| compound | space group | case | theory | remark | result | experiment |
|---|---|---|---|---|---|---|
| CuSnO2 | P4mm | sheet, 2 layers | LDA | doubtful | average DOS within approximately ±0.2 eV of the Fermi level 0.398 states/eV per atom | - |
| SnSb2S2Te2 | R-3m, #166 | - | PBEsol | - | average DOS within approximately ±0.2 eV of the Fermi level 0.140 states/eV per atom | - |
| InGaSe2 | P3m1 | Sn substituting for Ga (site 2 of 4), 8.33% Sn | PBEsol+D3(BJ) | - | computed maximum bandgap in the neighbourhood of the Fermi energy 0.238 eV; computed HOMO-LUMO energy gap ΔEHL 0.000 eV | - |
| antifluorite K2PtBr6 | - | (111) slab, 11.5 Å thick film | LDA | - | computed band gap Eg 1.03 eV | - |
| alpha-GeTe | R3m, #160 | (11-20) slab, 6.2 Å thick film | PBE0@PBE | - | computed minimum vertical band gap 1.563 eV | - |
| orthorhombic WP | - | neutral hydrogen interstitial, P-rich environment, 32 atoms per supercell | r2SCAN | doubtful: it includes the strain energy of another functional's geometry | ΔEf 1.04 eV | - |
| SiC | P63/mmc, #194 | - | PET-OMat-S (machine-learned potential) | - | average volume per atom 8.5 Å^3/atom | SiC (24-layer polytype, R3m): volume = 10.37 Å³/atom (diffraction) |
| Hf2ZrTiN4 | I4/mmm | Se substituting for N (next to 2 Hf, 2 Ti and 2 Zr), 1 in 16 | PBE | - | average DOS within approximately ±0.4 eV of the Fermi level 0.367 states/eV per atom | - |
| TiTaSi2 | P-6m2, #187 | (11-20) slab, 7.3 Å thick film | PBEsol | - | average DOS within approximately ±0.2 eV of the Fermi level 0.774 states/eV per atom | - |
| TaNiB2 | - | (001) surface slab, approximately 8 Å thick, with Fe on the outermost Ni sites | PBEsol | - | mean nearest-neighbor separation 1.987 Å; vertical height h between the lowest and highest atoms 6.761 Å; nearest-neighbour distance from a substitution site to the rest of the slab 2.065 Å | - |
| ferroelectric LiNbO3 | - | (11-20) slab, 5.2 Å thick film | HSE06@PBE | - | computed band gap Eg 5.44 eV | bulk LiNbO3 (R3c): band gap = 4.19 eV (ultraviolet reflectivity) |
| ZnWO4 | P2/c, #13 | (010) slab, 5.8 Å thick film | HSE06@PBE | - | electron affinity 3.47 eV | - |
| ordered Mg0.5Cd0.5Te0.75Se0.25 | C2, #5 | - | PBEsol | - | me* 0.13 m₀ | - |
| beta-FeB | Pnma | (001) surface, 5.9 Å film | r2SCAN | doubtful: it includes the strain energy of another functional's geometry | surface energy γ 2.42 J/m2 | - |
| TiSiC2 | Cm, #8 | arsenic-for-carbon substitution (site 8 of 8), 1 out of 24 | TPSS | - | total spin moment ms of the cell 0.981 Bohr magnetons; largest atomic spin magnetic moment 0.127 Bohr magnetons | - |
| PtCdSb3 | I4mm, #107 | - | LDA (VWN) | - | average DOS within approximately ±0.2 eV of the Fermi level 0.509 states/eV per atom | - |
| InGaO3 | R-3, #148 | (0001) slab, 14.1 Å thick film | PBEsol | - | electron affinity 4.52 eV | - |
| VW2Si3Ge3 | Cm, #8 | - | MACE-MPA-0 (machine-learned potential) | - | G_VRH 139.2 GPa; modulus of elasticity (Hill average) 331.9 GPa; ω_max(Γ) of the simulation cell 304.0 cm^-1; formation energy referenced to the C2/m phases of VW2Si6 and VW2Ge6 20.84 meV/atom; isotropic Poisson ratio (VRH) 0.192; longitudinal sound speed in the polycrystalline material 6.235 km/s | - |
| β-GaS | - | neutral gallium-site vacancy, Ga-rich environment, 32 atoms per supercell | LDA | doubtful: it includes the strain energy of another functional's geometry | ΔEf 3.46 eV | - |
| cubic ZnSe | - | - | r2SCAN | - | average volume per atom 22.7 Å^3/atom | volume = 22.76 Å³/atom (diffraction) |
| NbReSi4 | C2/m, #12 | (100) slab, 4.0 Å thick film | PBEsol | doubtful: it includes the strain energy of another functional's geometry | surface energy γ 2.42 J/m2 | - |
| Sn3ZnO4 | Pmm2, #25 | - | MACE-MPA-0+D3(BJ) (machine-learned potential) | without LO-TO splitting | highest optical phonon frequency at Γ 529 cm^-1 | - |
| Ruddlesden–Popper Ba3Zr2O7 | - | arsenic-for-oxygen substitution (site 2 of 3), 14.3% As doping | PBE | - | computed maximum bandgap in the neighbourhood of the Fermi energy 1.155 eV; computed HOMO-LUMO energy gap ΔEHL 0.000 eV | - |
| CuBr2 | C2/m, #12 | 2D sheet, 4-layer stack | PBE+D3(BJ) | - | work function φ 5.94 eV | - |